Calculated properties

Compound	Symmetry	System	Method	Remark	Calculated energy band gap [eV]	experiment
orthorhombic Ti₂N₂O	#36	(110) slab, film 10.4 angstroms in thickness	DFT-PBE	doubtful: the cells may differ in a second way, such as a distortion that only some of them made, so their differences needn't come from the stated change	1.10	-
rhombohedral LiMoC₂	#166	(112̄0) slab, film 7.7 angstroms in thickness	DFT-r2SCAN	-	0.00	-
anhydrite (calcium sulfate)	#63	(100) slab, film 3.5 angstroms in thickness	HSE06@PBE	-	6.83	-
NaTl-type LiZn	Fd-3m	-	WC	-	0.00	-
rhombohedral Ga₂TeSe	#160	2D sheet, 3-layer	HSE06@PBE	-	1.15	GaTe0.5Se0.5 (alloy, monoclinic, C2/m): band gap = 1.8 eV (nanostructure, photoluminescence)
β-zirconium monosilicide	#63	(110) slab, film 14.0 angstroms in thickness	DFT (LDA)	-	0.00	bulk ZrSi (B27, Pnma): band gap = 0 eV (metallic, no gap)
rhombohedral yttrium oxide	#167	(0001) slab, film 14.9 angstroms in thickness	HSE06@PBE	-	3.72	bulk Y2O3 (cubic, Ia-3): band gap = 5.6 eV
cubic AlB₃N₄	#215	-	PBEsol+D3(BJ)	-	3.43	-